Within HSE, ReNi8 (I4/mmm) is found to have a volume per atom of 10.8 Å³/atom.
S (Cmcm) was studied in r2SCAN+D3(BJ), where its volume per atom equals 23.7 Å³/atom. Measurements on S (Fddd) find a volume of 25.32 Å³/atom (diffraction).